Computed values

Crystal & Symmetry & System & Method & Remark & Result & measured \\
\hline
Sc$_{3}$NiCu$_{2}$ & Cmmm & (001)-plane biaxial strain: +3%, cell clamped out of plane & LDA & - & DOS near E$_{F}$ (about ±0.2 eV) 0.749 states/eV per atom & - \\
NaMg$_{2}$AlSe$_{4}$ & I$\bar{4}$2m & - & PBEsol & doubtful & hole effective mass (harmonic mean over directions) 0.529 m_e & - \\
TiIrGa5 & P4/mmm & - & HSE06 & - & bulk modulus K 123 GPa & - \\
1T-tin(IV) selenide & - & pressure: 2 GPa & r2SCAN+D3(BJ) & - & calculated bandgap 0.69 eV & SnSe2 (P-3m1) at ambient pressure: band gap 1.31 eV (indirect absorption edge at 5-300 K) \\